Simulation summary

PBE+D3(BJ) predicts that orthorhombic BiSeBr in Pnma, #62 (-0.8% uniaxial strain along [100]) has a volume of 29.2 Å³ per atom.
GGA-PBE predicts that trigonal Mg3Bi2 has an energy of formation of -0.22 eV per atom. When it is measured, the formation enthalpy is -30.3 kcal/mol, or -0.263 eV/atom (298 K).
r²SCAN predicts that cubic ZrCoP in F-43m, #216 has a volume of 15.2 Å³ per atom.
r²SCAN predicts that rock-salt ZnS in Fm-3m, #225 has an energy relative to the P3m1 structure of 313.8 meV/atom.
PBE+U predicts that CrVMoO7 in P-1 has an energy of formation of -2.23 eV per atom.
GGA-PBEsol predicts that rock-salt CsCl (+0.5% uniaxial strain along [111]) has a static permittivity of 6.1. In experiments on unstrained CsCl (Pm-3m), the static permittivity is 7.2.
GGA-PBE predicts that trigonal CaH12O6Br2 in P321, #150 has a mean electron mass of 0.41 electron masses.
LDA predicts that Fe2CoNiB2 in Fmm2 (+0.75% biaxial strain in the (001) plane) has a density of states within about 0.2 eV of the Fermi level of 1.108 states/eV per atom, a spin polarisation near the Fermi level of -30.81 %, a largest spin moment on one atom of 1.362 μB, an energy relative to the unstrained cell of 0.879 meV/atom and a mean in-plane stress, positive in tension of 2.762 GPa.